According to PET-OMat-S (machine-learned potential), LaAuAlSi2 (space group I4mm) has an arithmetic mean of the Voigt and Reuss shear moduli of 32.20 GPa, a VRH-averaged elastic modulus E of 86.42 GPa, an elastic constant C11 of 119.7 GPa, an elastic constant C12 of 83.46 GPa, an elastic constant C13 of 68.76 GPa and an elastic constant C33 of 138.6 GPa. According to PET-MAD-S 1.6 (machine-learned potential), AuLa2Pt (space group R3m) (remark: without LO-TO splitting) has a highest phonon wavenumber at q = 0 (without LO–TO splitting) of 132 cm-1. According to PBEsol+DMFT, PtPdIn (space group C2/m) (+5.4% shear strain between [010] and [001]) has a long-time d-shell moment in the paramagnet (maximum over sites) of 0.016 Bohr magnetons, a largest instantaneous d-shell moment m_inst of 0.695 Bohr magnetons and a m*/m_band of 1.013. According to optB88-vdW, Li2O4RhSc (space group P2/m) has a formation energy per atom of -2.46 eV atom⁻¹. According to DFT (PBEsol), CaCu2S4Si (space group I-42m) has an elastic constant C13 of 64.51 GPa, an elastic constant C33 of 60.83 GPa, an elastic constant C44 of 24.69 GPa, a Poisson's ratio (Voigt–Reuss–Hill average) of 0.392, a longitudinal sound speed in the polycrystalline material of 5.089 km s⁻¹ and a polycrystalline transverse sound velocity of 2.144 km s⁻¹. At the WC level, A15 V3Ir (space group Pm-3n) shows an atomic volume of 13.4 Å^3/atom. When it is measured, the volume is 13.70 Å³/atom (diffraction). At the r2SCAN meta-GGA level, O8SnTi3 (space group C222) shows a polycrystalline transverse sound velocity of 3.527 km s⁻¹ and a Debye temperature from elastic constants of 515.6 K. According to rev-vdW-DF2+SOC, ordered Hf0.5Zr0.5Mn2 (space group F-43m) has a net magnetic moment μ of 0.45 μB/atom.